{"formula": "monoclinic Sn₂Pt₂S₇Se", "sg": "Cm", "case": "-2% uniaxial strain along [010]", "xc": "PET-OMAD-S (machine-learned potential)", "volume [Å³/atom]": 22}
{"formula": "orthorhombic tin silicide SnSi₁₁", "sg": "C222", "xc": "DFT (r2SCAN)", "volume [Å³/atom]": 16}
{"formula": "tetragonal rubidium silver oxide RbAgO", "sg": "I4/mmm", "case": "-0.5% biaxial strain in the (001) plane", "experiment": "unstrained RbAgO (I4/mmm): volume = 23.74 Å³/atom (diffraction)", "xc": "MACE-MPA-0+D3(BJ) (machine-learned potential)", "volume [Å³/atom]": 24}
{"formula": "orthorhombic Tl₂Ga₂SeTe₃", "sg": "Fmm2", "case": "at 4.5 GPa", "xc": "DFT-PBE", "volume [Å³/atom]": 27}
{"formula": "trigonal Pb₂GeTe₃", "sg": "P3m1", "xc": "DFT-PBEsol", "volume [Å³/atom]": 31}
{"formula": "rhombohedral scandium aluminum oxide Sc₃AlO₆", "sg": "R3", "xc": "MACE-MPA-0 (machine-learned potential)", "volume [Å³/atom]": 11}
{"formula": "orthorhombic intermetallic Re₃Cr₃Pt₂", "sg": "Amm2", "xc": "PET-OMat-S (machine-learned potential)", "volume [Å³/atom]": 14}
{"formula": "B2AlSb3", "sg": "P3m1", "xc": "DFT-PBE", "volume [Å³/atom]": 22}
{"formula": "monoclinic tungsten titanium ruthenium oxide W₂TiRuO₈", "sg": "P2/m", "case": "+3% biaxial strain in the (001) plane", "xc": "DFT-PBE", "volume [Å³/atom]": 11}
{"formula": "orthorhombic intermetallic MgHfNb₂", "sg": "Pmm2", "case": "at 8 GPa", "xc": "MACE-MPA-0 (machine-learned potential)", "remark": "doubtful: it relaxed to a cell whose proportions differ from the given one's by over 8%", "volume [Å³/atom]": 18}
{"formula": "GaAl3O6", "sg": "R3", "xc": "CHGNet 0.3.0 (machine-learned potential)", "volume [Å³/atom]": 9}
{"formula": "monoclinic niobium molybdenum arsenide NbMoAs₄", "sg": "Cm", "xc": "DFT-PBEsol", "volume [Å³/atom]": 17}
{"formula": "tetragonal barium ruthenium lead oxide Ba₂RuPbO₆", "sg": "P4/mmm", "xc": "DFT-PBEsol", "volume [Å³/atom]": 15}
{"formula": "tetragonal strontium titanium zirconium oxide SrTi₂ZrO₆", "sg": "P4/mmm", "case": "at 16 GPa", "xc": "DFT (r2SCAN)", "volume [Å³/atom]": 11}
{"formula": "tetragonal Au₃In₃N₂Bi₂", "sg": "P4mm", "xc": "PET-MAD-S 1.6 (machine-learned potential)", "volume [Å³/atom]": 21}
{"formula": "hexagonal lead germanide PbGe", "sg": "P6₃/mmc", "xc": "PET-MAD-S 1.6 (machine-learned potential)", "remark": "doubtful: it relaxed to a cell whose proportions differ from the given one's by over 8%", "volume [Å³/atom]": 27}
{"formula": "h-MgO", "case": "at 16 GPa", "experiment": "MgO (Fm-3m) at ambient pressure: volume = 9.35 Å³/atom (300 K, diffraction)", "xc": "DFT (LDA)", "volume [Å³/atom]": 10}
{"formula": "tetragonal intermetallic Ta₂NbRu₃", "sg": "P4/mmm", "xc": "DFT (r2SCAN)", "volume [Å³/atom]": 16}
{"formula": "tetragonal magnesium copper oxide MgCu₄O₅", "sg": "I-4m2", "xc": "DFT-PBEsol", "volume [Å³/atom]": 11}
{"formula": "cubic C", "sg": "Fd-3m", "experiment": "volume = 5.67 Å³/atom (303 K, diffraction)", "xc": "PW91", "volume [Å³/atom]": 6}
{"formula": "hexagonal yttrium cobalt boride YCo₄B", "sg": "P6/mmm", "case": "spins ferromagnetic", "experiment": "YCo4B (P6/mmm): volume = 12.54 Å³/atom (diffraction)", "xc": "WC", "volume [Å³/atom]": 12}
{"formula": "tetragonal copper oxide CuO", "sg": "P4₂/mmc", "experiment": "CuO (C2/c): volume = 10.11 Å³/atom (diffraction)", "xc": "PET-OMAD-S (machine-learned potential)", "volume [Å³/atom]": 11}
{"formula": "hexagonal hafnium nickel antimonide HfNi₂Sb", "sg": "P6₃/mmc", "case": "-1.5% biaxial strain in the (11-20) plane", "xc": "DFT-PBE", "volume [Å³/atom]": 16}
{"formula": "orthorhombic TiNbSiGe", "sg": "Pmm2", "case": "-1% biaxial strain in the (001) plane", "xc": "DFT-PBE", "volume [Å³/atom]": 16}